Calculated properties

Crystal  Symmetry  Case  Method  Remark  top zone-centre optical mode [cm^-1]  lab value
hafnium dioxide (HfO₂)  Pca2₁  +3% biaxial strain in the (001) plane, other dimensions held  PBEsol  without LO-TO splitting  695  unstrained HfO2 (P21/c): highest zone-centre phonon 773 cm⁻¹ (Raman scattering)
ZnTlGaO4  R3m  -  PBE  without LO-TO splitting  573  -
ScInN2  P3m1  +1.5% biaxial strain in the (0001) plane  PBEsol  without LO-TO splitting  545  -
PdNa₂C₂  P3̄m1  +2.4% biaxial strain in the (0001) plane  LDA  without LO-TO splitting  1890  unstrained PdNa2C2 (P-3m1): highest zone-centre phonon 1862 cm⁻¹ (powder, Raman)
Al2InGa3As6  P31m  +1.6% biaxial strain in the (0001) plane  r2SCAN  without LO-TO splitting  351  -
VTiGe₂  Cmmm  -  PET-OMat-S (machine-learned potential)  without LO-TO splitting  301  -
Cd₂AsI  P3m1  -  r²SCAN+rVV10  without LO-TO splitting  215  -
Al₃Ta₂Sc₂  P6/mmm  -  PET-OMat-S (machine-learned potential)  without LO-TO splitting  447  -